formula; symmetry; system; experiment; functional; remark; result
GaTi₆As; No. 187; (0001) biaxial strain, ε = -1%; -; SevenNet-l3i5 (machine-learned potential); -; "strain energy per atom 1.756 meV/atom; half-trace of the in-plane stress tensor (compression negative) -1.819 GPa"
InHf₃N₄; No. 221; -; -; DFT-PBE; -; "a-axis lattice constant 4.609 angstrom; volumetric mass density 11.98 g/cm^3; ⟨d_NN⟩ 2.305 angstrom"
TiZrHf₂N₄; No. 10; (001) biaxial strain, ε = -2%; -; optB88-vdW; -; average DOS within approximately ±0.2 eV of the Fermi level 0.362 states/eV per atom
Ga₂CuInO₄; No. 187; -; -; MACE-MPA-0+D3(BJ) (machine-learned potential); -; "elastic modulus C44 35.01 GPa; VRH Poisson's ratio 0.312; polycrystalline longitudinal elastic wave velocity v_l 5.883 km/s; shear sound speed (polycrystalline) 3.073 km/s; Debye temperature derived from elastic moduli 445.4 K"
Hf₂SrBaO₆; No. 160; -; -; WC; -; computed direct gap E_g,dir 3.668 eV
Mn₂LiNaS₄; No. 6; -; -; DFT-PBEsol; doubtful: it includes the strain energy of another functional's geometry; enthalpy of formation -0.58 eV/atom
Fe₃Mo₅Zr₄; No. 12; +1% uniaxial strain parallel to [010]; -; EAM (force field); -; average volume per atom 16.5 Å3/atom
Al₂Ti₃Y₃C₂; No. 99; -; -; r2SCAN+D3(BJ); -; average DOS within approximately ±0.2 eV of the Fermi level 0.657 states/eV per atom
CoMn₂DySi₂; No. 65; -; -; DFT-PBE; -; average volume per atom 14.6 Å3/atom
CdHg₂Te₃; No. 156; -; -; DFT-PBEsol; doubtful: the k-mesh, or the interpolation on it, may be too coarse; "elastic modulus C44 10.22 GPa; VRH Poisson's ratio 0.372; polycrystalline longitudinal elastic wave velocity v_l 2.826 km/s; shear sound speed (polycrystalline) 1.275 km/s; Debye temperature derived from elastic moduli 131.5 K"
wurtzite GeC; No. 186; at 4.5 GPa; -; GW (G0W0 from PBEsol); -; computed direct gap E_g,dir 4.136 eV
B1 NbC; -; (001) biaxial strain, ε = +2.4%; -; DFT-PBE; -; "average DOS within approximately ±0.2 eV of the Fermi level 0.391 states/eV per atom; mean Fermi speed 7.713 10⁵ m/s; strain energy per atom 26.76 meV/atom; half-trace of the in-plane stress tensor (compression negative) 15.55 GPa"
CdZnSe2; P-4m2; -; -; MACE-MPA-0 (machine-learned potential); -; elastic modulus C44 25.59 GPa
Al2SeS; P-6m2; -; -; hybrid DFT (HSE06); -; computed bandgap energy 2.02 eV
ZrAl₂CaO₆; No. 121; at 5 GPa; -; DFT-PBEsol; -; computed bandgap energy 2.70 eV
rock salt LaS; -; -; -; WC; -; "average DOS within approximately ±0.2 eV of the Fermi level 0.529 states/eV per atom; mean Fermi speed 7.500 10⁵ m/s"
SnMg₂SiO₆; No. 146; -; -; DFT-PBEsol; -; computed bandgap energy 3.24 eV
Fe₄CeP₁₂; No. 204; using the CeOs₄P₁₂ cell parameters; -; DFT (LDA); -; "⟨d_NN⟩ 2.332 angstrom; average of the 6 shortest interatomic distances from the Fe site 2.287 angstrom"
NbMoO5; Amm2; -0.5% uniaxial strain along [001]; -; DFT-PBEsol; -; "distance from Mo to its farthest first-shell neighbor 2.066 angstrom; mean lateral strain ε_lat 0.129 %"
MgCdSSe; No. 156; -; -; DFT-PBE; -; average volume per atom 26.4 Å3/atom
Cu₅IrWTi₃; No. 38; at 2 GPa; -; WC; -; average DOS within approximately ±0.2 eV of the Fermi level 0.702 states/eV per atom
AlSb; -; (001) biaxial strain, ε = +2%; unstrained AlSb (F-43m): electron mass 0.3 m_e (mean value); DFT-PBE; doubtful; average electron effective mass 0.31 m₀
NbNaSe₂; No. 194; (0001) biaxial strain, ε = -1.2%; -; MACE-MPA-0 (machine-learned potential); -; "strain energy per atom 3.491 meV/atom; half-trace of the in-plane stress tensor (compression negative) -2.243 GPa"
Ti₂LaKO₆; No. 123; -; -; DFT (r2SCAN); -; average volume per atom 12.0 Å3/atom
ZrHfBa₂O₆; No. 123; at 4.5 GPa; -; GLLB-SC; doubtful: the result may have an error that comes from the set-up or the analysis; average electron effective mass 0.55 m₀
Sc3InN4; R-3m; at 20 GPa; -; DFT-PBEsol; -; average volume per atom 10.6 Å3/atom
delta-MoN; P63mc; +2.25% biaxial strain in the (0001) plane; unstrained MoN (P63mc): volume 10.01 Å³/atom (diffraction); SevenNet-l3i5 (machine-learned potential); -; average volume per atom 10.5 Å3/atom
GaBiSb₂Te₆; No. 160; -; -; r2SCAN+rVV10; -; average DOS within approximately ±0.2 eV of the Fermi level 0.122 states/eV per atom
LaGeGa; I-4m2; -; -; DFT-PBE; -; average DOS within approximately ±0.2 eV of the Fermi level 0.389 states/eV per atom
cubic perovskite AlBiO₃; No. 221; using the BiFeO₃ cell parameters; -; DFT-PBEsol; -; "⟨d_NN⟩ 2.058 angstrom; average of the 6 shortest interatomic distances from the Al site 1.901 angstrom"
In₂Pt₁₀CS; No. 47; -; -; DFT-PBE; -; average DOS within approximately ±0.4 eV of the Fermi level 0.393 states/eV per atom
PbGeO₂; No. 129; -; -; rev-vdW-DF2; -; enthalpy of formation -1.19 eV/atom